DFT results

Crystal; Space group; System; Method; Calculated minimum direct band gap [eV]; experimental value
monoclinic HfZrGe2O8; P2; -1% biaxial strain in the (100) plane; HSE06@PBE; 5.550; -
monoclinic Cu2InGaO4; C2/m; +1% uniaxial strain along [001]; r²SCANh+D4; 1.848; -
Sc3Ga2AlN6; Cm; at 12 GPa; GGA-PBE; 2.087; -
Si2N2O; Cmc21; -1% uniaxial strain along [001]; PBEsol+D3; 5.103; -
NbReS4; -; two-dimensional (2D) nanosheet; GGA-PBEsol; 1.610; -
monoclinic CdZn3O4; Pm; -; PBE+D3; 0.338; CdZn3O4 (alloy, P63mc): band gap 2.46 eV (film, near-band-edge luminescence)
trigonal BaInAs; P3m1; on the lattice of SrInAs; RPBE; 0.741; -
Sn4SSeTe2; Pm; +0.8% biaxial strain in the (001) plane; HSE; 1.276; -
cubic Cs2RbBiF6; Fm-3m; -; GGA-PBE; 4.961; -
hexagonal Ta3SeI7; P63mc; at 2 GPa; B3LYP; 1.720; -
BaPb2As2O8; P1; +2% biaxial strain in the (010) plane, other dimensions held; PBE0@PBE; 5.686; -
trigonal Al4Se3S; P3m1; +1.6% biaxial strain in the (0001) plane; GW (G₀W₀@PBE); 2.957; -